With DFT (PBEsol), we obtain for KGdTe2 (space group R-3m) an a-axis length of 4.462 Å, a unit cell dimension c of 24.27 Å, a density of 5.376 g cm⁻³, an average nearest-neighbor distance ⟨dNN⟩ of 3.188 Å, a shortest center-to-vertex distance in the Te coordination polyhedron of 3.092 Å and a distance from tellurium to the furthest atom in its first coordination sphere of 3.477 Å. When KGdTe2 (R-3m) is measured, a = 4.497 Å (single crystal, single-crystal X-ray diffraction).
With DFT (PBEsol), we obtain for monoclinic Pd₂TeSeS₂ (space group P2₁) an a-axis length of 5.628 Å, a cell length b of 7.951 Å, a unit cell dimension c of 5.808 Å, a density of 6.179 g cm⁻³ and an average nearest-neighbor distance ⟨dNN⟩ of 2.332 Å.
With HSE06 hybrid DFT, we obtain for Na2BaSrB2O6 (space group Cm) an a-axis length of 9.387 Å, a cell length b of 5.486 Å, a unit cell dimension c of 6.160 Å, a density of 4.139 g cm⁻³, an average nearest-neighbor distance ⟨dNN⟩ of 1.750 Å and a cell angle beta (conventional cell) of 100.7 °.
With HSE06 hybrid DFT, we obtain for orthorhombic Rb₂CuAgHfTe₄ (space group C222) (at 1 GPa) an a-axis length of 6.437 Å, a cell length b of 14.72 Å, a unit cell dimension c of 6.226 Å, a density of 5.805 g cm⁻³, an average nearest-neighbor distance ⟨dNN⟩ of 2.918 Å and a shortest center-to-vertex distance in the Te coordination polyhedron of 2.650 Å.
With r2SCAN meta-GGA, we obtain for orthorhombic Pd₂Al (space group Pnma) an a-axis length of 5.422 Å, a cell length b of 4.073 Å, a unit cell dimension c of 7.804 Å, a density of 9.242 g cm⁻³ and an average nearest-neighbor distance ⟨dNN⟩ of 2.550 Å. When it is measured, the density is 9.339 g/cm³ (X-ray).
Calculations on ZrTa3C4 (space group C2/m) (+0.8% uniaxial strain along [100]) with r2SCAN meta-GGA yield an a-axis length of 10.70 Å, a cell length b of 3.187 Å, a unit cell dimension c of 5.532 Å, a density of 12.20 g cm⁻³, an average nearest-neighbor distance ⟨dNN⟩ of 2.237 Å and a shortest center-to-vertex distance in the Zr coordination polyhedron of 2.305 Å.
With r2SCAN meta-GGA, we obtain for orthorhombic TaW₃Mo₄Ru₄Pt₄ (space group Immm) an a-axis length of 7.824 Å, a cell length b of 7.829 Å, a unit cell dimension c of 7.830 Å, a density of 15.93 g cm⁻³, an average nearest-neighbor distance ⟨dNN⟩ of 2.737 Å and a shortest center-to-vertex distance in the W coordination polyhedron of 2.718 Å.
With HSE06 hybrid DFT, we obtain for K2NaLaF6 (space group I4/m) (+1.5% biaxial strain in the (001) plane) an a-axis length of 6.394 Å, a unit cell dimension c of 9.080 Å, a density of 3.168 g cm⁻³, an average nearest-neighbor distance ⟨dNN⟩ of 2.386 Å, a shortest center-to-vertex distance in the K coordination polyhedron of 2.776 Å and a distance from potassium to the furthest atom in its first coordination sphere of 2.776 Å.